First-principles data

According to LDA, ZrNb2ReS8 [P3m1] (+0.8% biaxial strain in the (0001) plane) has a magnetic moment per atom of 0.00 μB/atom. According to HISS, CeHg [Pm-3m] has a magnetic moment per atom of 0.71 μB/atom. Experimentally, unstrained SrRuO3 (orthorhombic distorted perovskite (GdFeO3 type), Pnma) has a saturation moment per atom of 0.28 μB (high-field magnetization). At the AM05 level, monostrontium ruthenate (SrRuO3) [I4/mcm] (uniaxially strained by +2% along [001]) shows a magnetic moment per atom of 0.32 μB/atom. According to r2SCAN, TaVPt6 [Cmmm] (+0.8% biaxial strain in the (001) plane) has a magnetic moment per atom of 0.16 μB/atom. According to vdW-DF-cx, W2IrCo [I4/mmm] (on the lattice of W2IrRh) has a magnetic moment per atom of 0.00 μB/atom. At the HSE06 level, Co2Pd3Pt3 [Fmmm] shows a magnetic moment per atom of 0.89 μB/atom. Experimentally, MnSe2 (P-3m1) has a saturation moment per atom of 1.3 μB (monolayer, film, approximate, MBE-grown on GaSe-seeded GaAs). At the LDA level, 1T-manganese diselenide ((0001) in-plane biaxial strain of +2.25%, no out-of-plane cell relaxation) shows a magnetic moment per atom of 0.96 μB/atom. According to PBEsol, MnIrCoGe [F-43m] (at 9 GPa) has a magnetic moment per atom of 1.25 μB/atom. At the BEEF-vdW level, CuNbVO6 [P1] shows a magnetic moment per atom of 0.11 μB/atom. At the PBEsol level, Sr2Fe2OS2Cl2 [I4/mmm] (+2% uniaxial strain along [001]) shows a magnetic moment per atom of 0.89 μB/atom. According to HSE06, MnNi7 [Fm-3m] has a magnetic moment per atom of 1.18 μB/atom. According to HISS, Li3UO4 [I4/mmm] has a magnetic moment per atom of 0.12 μB/atom. According to HSE06, antiperovskite Gd3AlC (-2.4% (001) biaxial strain) has a magnetic moment per atom of 4.24 μB/atom. According to LDA, T′-La-438 has a magnetic moment per atom of 0.00 μB/atom. At the PBEsol level, Co4Ti3Fe [Im-3m] shows a magnetic moment per atom of 0.61 μB/atom. At the r2SCAN+rVV10 level, Mn3Ga2Al [Cmmm] shows a magnetic moment per atom of 1.38 μB/atom.